| Crystal | Symmetry | Theory | Spin moment of Yb [μB] | experimental value |
|---|---|---|---|---|
| ytterbium dititanate (Yb2Ti2O7) | #227 | vdW-DF3-opt2 | 0.77 | ordered moment 0.87 μB (for Yb, neutron powder diffraction) |
| Yb2CdS4 thiospinel | - | PBE0 | 0.98 | - |
| LiYbW2O8 | #13 | r2SCANh | 0.98 | - |
| KYbSiS4 | #4 | r2SCAN+D3 | 0.72 | - |
| zircon-type ytterbium vanadate | - | r2SCAN+D3 | 0.96 | - |